Calculated properties

Compound & Symmetry & System & Method & Remark & Highest zone-center phonon frequency [cm⁻¹] & expt. \\
\hline
B2AsSb & R3m & -3% uniaxial strain along [1-100] & PBEsol & without LO-TO splitting & 685 & - \\
K$_{2}$SeS & P6$_{3}$mc & biaxial ε$_{∥}$ = +3%, (0001) plane & r²SCAN & without LO-TO splitting & 359 & - \\
Zn$_{5}$S$_{4}$Te & P3m1 & - & MACE-MPA-0 (machine-learned potential) & without LO-TO splitting & 312 & - \\
NbPt & P4/mmm & - & AM05 & without LO-TO splitting & 194 & - \\
Lu$_{2}$OSeF$_{2}$ & R$\bar{3}$m & biaxial ε$_{∥}$ = +2%, (11$\bar{2}$0) plane & r²SCAN & without LO-TO splitting & 527 & - \\
BeZn$_{2}$Se$_{3}$ & Imm2 & - & r²SCAN & without LO-TO splitting & 484 & BeZn2Se3 (alloy, F-43m): highest zone-centre phonon = 466 cm⁻¹ (Raman backscattering) \\
Cd2Zn3Se3Te2 & R3m & -0.5% biaxial strain in the (11-20) plane & r²SCAN & without LO-TO splitting & 232 & - \\
MnInSn & I4mm & - & HSE06 & without LO-TO splitting & 157 & - \\